Calculated properties

PET-OMAD-S (machine-learned potential) gives ordered ZnTe0.75S0.25 in #215 (ε_biax = -1.6% in the (001) plane) a cell volume per atom of 25.3 Å³/atom.

When SnO2 (P42/mnm) is measured, the band gap is 3.6 eV (n-type). RPBE+D3 predicts that SnO2 in P6222 has a computed bandgap energy of 1.86 eV.

DFT (PBEsol) gives Pb2TiSnO6 in #38 (applied [010]–[001] shear of +1.2%) (remark: doubtful: the cells may differ in a second way, such as a distortion that only some of them made, so their differences needn't come from the stated change) a reciprocal of the direction-averaged inverse hole effective mass of 0.789 m_0, an E_strain of -0.105 meV per atom and a τ of 0.404 GPa.

MACE-MPA-0 (machine-learned potential) gives LiAsP3O10H in #5 (remark: without LO-TO splitting) a maximum zone-center phonon frequency (no LO-TO splitting) of 1270 cm⁻¹.

DFT (PBEsol) gives CdHg5Te6 in #157 a cell volume per atom of 34.6 Å³/atom.

PET-OMat-S+D3(BJ) (machine-learned potential) predicts that wurtzite zinc monosulfide in #186 (wurtzite-type initial configuration) has an energy per atom referenced to form 1 in space group P63mc of 2.19 meV per atom.

RPBE gives ZrMoN2 in #164 an electronic DOS in a window of about ±0.2 eV centered on the Fermi energy of 0.332 states/eV per atom and a ⟨vF⟩ of 3.418 10⁵ m/s.

Stillinger-Weber (force field) predicts that ordered ZnS0.8Se0.2 in #160 has a cell volume per atom of 20.4 Å³/atom.

DFT (PBEsol) gives CoPd2Ni in #10 a net spin moment of 0.81 Bohr magnetons per atom.

DFT (r2SCAN) predicts that ordered NiGe0.5Si0.5 in #11 (ε_biax = -1.6% in the (100) plane) has a computed bandgap energy of 0.00 eV.

As measured, In0.75Ga0.25P (P63mc) has a band gap of 1.6 eV (nanostructure, 10 K, photoluminescence assigned to band-to-band emission). HSE06@PBE gives ordered In0.75Ga0.25P in #156 (uniaxially strained by -1% along [1-100]) a computed bandgap energy of 1.12 eV.

When BaMn2Bi2 (I4/mmm) is measured, the ordered moment is 3.83 μB (ThCr2Si2-type, single crystal, for Mn, 4 K, single-crystal neutron diffraction). DFT (PBEsol) predicts that BaMn2Bi2 in I4/mmm has a largest on-site spin moment of 3.700 μ_B.

PET-MAD-S 1.6 (machine-learned potential) predicts that GaScNAs in #156 has an E_f of -1.05 eV per atom.

DFT (PBE) gives ordered Sc0.875In0.125N in #10 (6 GPa) (remark: doubtful) an electron effective mass of 0.26 m_0.

DFT (PBEsol) gives Y3Ga2AlN6 in #8 an electron effective mass of 0.25 m_0.

rev-vdW-DF2 gives WZrSe3Te in #156 (with the lattice vectors of WMoSe3Te) a computed bandgap energy of 0.00 eV.